Simulation summary

Task: estimate the HSE06 result for Zn₃SSeTe (#44).
Answer: calculated minimum direct band gap 1.896 eV

Task: estimate the HSE06+D3 result for C₁₄H₂₄Pb₂ (#12).
Answer: calculated minimum direct band gap 5.521 eV

Task: estimate the HSE06+D3(BJ) result for Li₂Bi₂ZrO₄Se₂ (#139).
Answer: calculated minimum direct band gap 2.889 eV

Task: estimate the HSE06 result for SrPdO₃ (#194) (constrained to the SrNiO₃ lattice).
Answer: calculated minimum direct band gap 3.036 eV

Q: What does PBE0 give for C₄Se₆ (#14) (P = 2 GPa)?
A: The calculated minimum direct band gap is 2.356 eV.

Task: estimate the SCAN0 result for K3SbO4 (Imm2).
Answer: calculated minimum direct band gap 4.898 eV

Task: estimate the HSE06 result for Zn4Sn3SiP8 (C2) (+1.2% biaxial strain in the (001) plane).
Answer: calculated minimum direct band gap 1.903 eV, elastic strain energy 3.004 meV per atom and mean in-plane stress σ_∥ (positive = tensile) 1.912 GPa

Q: What does rSCAN give for cubic perovskite strontium metasilicate (-1.5% (001) biaxial strain)?
A: The calculated minimum direct band gap is 4.587 eV.

Q: What does r2SCAN+rVV10 give for Zr4Se5S3 (Pm)?
A: The calculated minimum direct band gap is 0.772 eV.

Q: What does TASK give for boron nitride (#42) (shear strain of +4.5% between the [100] and [010] directions)?
A: The calculated minimum direct band gap is 6.069 eV.
In the lab, BN (hexagonal (layered), P63/mmc) shows a smallest direct gap of 6.42 eV (film, 300 K, photocurrent excitation spectroscopy).

Q: What does PBEsol give for Hg₂MgSTe₂ (#119) (under biaxial strain of +1% in the (110) plane, other dimensions fixed) (remark: doubtful: the gap is so narrow that the bands may be crossed or inverted)?
A: The calculated minimum direct band gap is 0.118 eV.

Task: estimate the HSEsol result for Ca₂Ni₂O₅ (#123) (+1.2% (110) biaxial strain) (remark: doubtful).
Answer: calculated minimum direct band gap 0.872 eV

Task: estimate the r2SCAN result for AgCNS (#15) (+3% [100] uniaxial strain).
Answer: calculated minimum direct band gap 2.976 eV

Task: estimate the SOGGA result for C6Cl4S4 (P21/c) (-1.2% uniaxial strain along [001]).
Answer: calculated minimum direct band gap 0.977 eV

Task: estimate the HSE06 result for La₃CuZrS₇ (#173) (+1.2% (101̄0) biaxial strain).
Answer: calculated minimum direct band gap 2.888 eV, m_h* (harmonic average over directions) 1.276 m₀, elastic strain energy 1.529 meV per atom and mean in-plane stress σ_∥ (positive = tensile) 0.781 GPa

Q: What does AM05 give for LiYTi₂O₆ (#146) (constrained to the LiScTi₂O₆ lattice)?
A: The calculated minimum direct band gap is 3.279 eV.